Crystal	Symmetry	System	Theory	Volume per atom [Å³/atom]	expt.
Sr3Li	Pm-3m	-	DFT (LDA)	42.4	-
Zr2PtS6	P-3m1	+1% uniaxial strain along [1-100]	DFT (LDA)	19.8	-
CsNaZn2Sb2	P-3m1	-	DFT-r2SCAN	30.9	-
Cu2GeS2Te	Cm	-	r2SCAN+D3(BJ)	20.5	-
ZrRuTe	F-43m	-	WC	20.8	-
Ni3S	Cmcm	+4.5% biaxial strain in the (001) plane	DFT-r2SCAN	11.6	-
Hf2TaNb3N6	R32	-	DFT-PBEsol	10.7	-
PbCd2S3	Imm2	+4.5% uniaxial strain along [001]	DFT-r2SCAN	28.5	-
strontium zirconate	R-3c	-	vdW-DF3-opt1	13.8	SrZrO3 (Pnma): volume 13.79 Å³/atom (diffraction)
Mg4N2Se	Cmcm	-	PET-OMat-S (machine-learned potential)	14.3	-
Ti2Ru3Ga	P4/mmm	-	rVV10	14.7	-
PbLaO2F	P2_1/m	-	SevenNet-0 (machine-learned potential)	20.3	-